First-principles data

## In4AlPAs4 in I4mm
rSCAN results
remark: doubtful
density of states N(E) averaged over approximately EF ± 0.2 eV: 0.426 states/eV per atom

## La2PtTiS6 in Fm-3m, on the lattice of La2NiTiS6
r2SCAN results
density of states N(E) averaged over approximately EF ± 0.2 eV: 0.289 states/eV per atom

## Fe3Si in Fm-3m
PBE results
density of states N(E) averaged over approximately EF ± 0.2 eV: 0.763 states/eV per atom
average band velocity magnitude at EF: 2.626 10⁵ m/s
degree of spin polarisation around EF: -10.80 %
largest single-site spin moment (m_max): 2.525 μB
measured: ordered moment = 2.4 μB (for Fe)

## L12 ScGa3, on the lattice of ScAl3
PBE results
density of states N(E) averaged over approximately EF ± 0.2 eV: 0.463 states/eV per atom
average band velocity magnitude at EF: 5.949 10⁵ m/s
direction-averaged Drude plasma frequency: 6.960 eV
direction-averaged resistivity scaling figure of merit (ρ0λ): 8.785 10⁻¹⁶ Ω m²

## ScZrRu3Ni3 in P-4m2, +1.6% uniaxial strain along [110], other dimensions held
optB88-vdW results
density of states N(E) averaged over approximately EF ± 0.2 eV: 1.007 states/eV per atom

## MoB2 in P6_3/mmc, +1.5% biaxial strain in the (11-20) plane
PBE results
density of states N(E) averaged over approximately EF ± 0.2 eV: 0.209 states/eV per atom
strain energy: 8.771 meV per atom
average in-plane stress (σxx + σyy)/2 (tensile > 0): 9.895 GPa

## ScNbC2 in R-3m, +1% biaxial strain in the (0001) plane
PBEsol results
density of states N(E) averaged over approximately EF ± 0.2 eV: 0.162 states/eV per atom
average band velocity magnitude at EF: 5.203 10⁵ m/s
strain energy: 3.464 meV per atom
average in-plane stress (σxx + σyy)/2 (tensile > 0): 4.903 GPa

## SnSi2CGe2 in I-4m2, -1.6% biaxial strain in the (001) plane
r2SCAN results
remark: doubtful
density of states N(E) averaged over approximately EF ± 0.2 eV: 0.263 states/eV per atom
strain energy: 4.646 meV per atom

## Al2Ti in Immm, on the lattice of Al2Cu
r2SCAN results
density of states N(E) averaged over approximately EF ± 0.2 eV: 1.070 states/eV per atom
average band velocity magnitude at EF: 2.959 10⁵ m/s

## VSSe in P-6m2
LDA results
density of states N(E) averaged over approximately EF ± 0.2 eV: 0.800 states/eV per atom
degree of spin polarisation around EF: -16.83 %
largest single-site spin moment (m_max): 0.510 μB

## IrAgGa6 in P-6m2, at 4 GPa
PBE results
density of states N(E) averaged over approximately EF ± 0.2 eV: 0.386 states/eV per atom

## ZrTe2 in P-3m1, +1% biaxial strain in the (0001) plane
rev-vdW-DF2 results
density of states N(E) averaged over approximately EF ± 0.2 eV: 0.316 states/eV per atom
average band velocity magnitude at EF: 4.962 10⁵ m/s

## Zr2Ti2NbN5 in C2/m
rev-vdW-DF2 results
density of states N(E) averaged over approximately EF ± 0.2 eV: 0.397 states/eV per atom

## layered perovskite Sr2MoO4 in I4/mmm, at 6 GPa
PBE results
density of states N(E) averaged over approximately EF ± 0.2 eV: 0.331 states/eV per atom

## SnSb in Pmna, -3% biaxial strain in the (001) plane, other dimensions held
PBEsol results
remark: doubtful: the k-mesh, or the interpolation on it, may be too coarse
density of states N(E) averaged over approximately EF ± 0.2 eV: 0.509 states/eV per atom

## SnSi2 in Imma, +3% shear strain between [100] and [001]
PBEsol results
density of states N(E) averaged over approximately EF ± 0.2 eV: 0.129 states/eV per atom
strain energy: 3.461 meV per atom
shear stress: 1.488 GPa